Calculations on BaSrHf2O6 (space group P4/mmm) (-3% biaxial strain in the (110) plane) with PET-OMAD-S (machine-learned potential) yield a V/N of 13.5 Å³ per atom.
Calculations on Ni5PtFe2 (space group P4/mmm) with EAM (force field) yield a V/N of 11.3 Å³ per atom.
Calculations on AlCu (space group P3m1) with DFT (PBE) yield a V/N of 13.9 Å³ per atom. Experimentally, AlCu (C2/m) has a volume of 14.03 Å³/atom (diffraction).
With DFT-LDA, we obtain for GeSiN2O (space group P2_1) a V/N of 12.6 Å³ per atom.